{"compound": "Er2Sc3S6", "space_group": "C2/m", "method": "r2SCAN with the coupling to phonons", "Sommerfeld coefficient γ in r2SCAN [mJ/(mol K²)]": 15.23}
{"compound": "A15 V3Ge", "space_group": "Pm-3n", "method": "DFT (PBEsol)", "volume [Å³ per atom]": 13.0, "experiment": "volume = 13.55 Å³/atom (diffraction)"}
{"compound": "(110) chalcopyrite-type LiN₂P surface", "method": "r2SCAN+rVV10", "surface energy [J/m²]": 2.27}
{"compound": "AlCMn₃", "space_group": "Pm3̄m, cubic", "method": "DFT (PBEsol)", "volume [Å³ per atom]": 10.6}
{"compound": "Tc₂WZr", "space_group": "Fm3̄m, cubic", "method": "r2SCAN, from the Fermi surface", "mean plasma frequency [eV]": 4.18}
{"compound": "(110) Ge₂LaRh surface", "space_group": "Cmcm, orthorhombic", "method": "r2SCAN meta-GGA", "surface energy [J/m²]": 1.21}
{"compound": "BeMgSe₂", "space_group": "I4̄2d, tetragonal", "system": "temperature: 300, mass of: Mg, mass: 112.4", "method": "Boltzmann equation in the hybrid HSE06, with Mg's mass set to 112.4", "mean lattice thermal conductivity at 300 K by the Boltzmann equation in HSE06, with one element's mass changed [W/(m K)]": 8.93, "lattice thermal conductivity in its best direction at 300 K by the Boltzmann equation in HSE06, with one element's mass changed [W/(m K)]": 9.35, "lattice thermal conductivity in its worst direction at 300 K by the Boltzmann equation in HSE06, with one element's mass changed [W/(m K)]": 8.09, "ratio of the best direction's lattice thermal conductivity to the worst's at 300 K by the Boltzmann equation in HSE06, with one element's mass changed": 1.16, "mean lattice thermal conductivity with one isotope of each element at 300 K by the Boltzmann equation in HSE06, with one element's mass changed [W/(m K)]": 9.48, "mean width of the phonons, as a share of their frequency, at 300 K by the Boltzmann equation in HSE06, with one element's mass changed [%]": 0.70}
{"compound": "K₃SbSe₄ (potassium tetraselenoantimonate)", "space_group": "R3c, rhombohedral", "method": "HSEsol", "remark": "without LO-TO splitting", "highest zone-center phonon [cm⁻¹]": 271}
{"compound": "Au₂BaGeSe₄", "space_group": "C222₁, orthorhombic", "system": "carriers: electrons", "method": "HSE06 with spin-orbit coupling where it matters, over all directions", "electron effective mass [electron masses]": 0.50}
{"compound": "OsTm₃", "space_group": "Pnma, orthorhombic", "method": "DFT (PBEsol)", "resistivity at 300 K of a square wire 8 nm wide [μΩ cm]": 134.8}
{"compound": "C₂Mo₂Ta", "space_group": "R3̄m, rhombohedral", "method": "the Boltzmann equation for a metal (r2SCAN, scaled by Ziman's formula, with PBEsol's spin-orbit correction)", "phonon-limited resistivity at 77 K by Ziman's formula in r2SCAN, with any correction for spin-orbit coupling [μΩ cm]": 3.74}
{"compound": "GeTe₅Y₅", "space_group": "C2/m, monoclinic", "method": "r2SCAN, from the optical spectrum", "plasma energy of the free electrons [eV]": 2.68}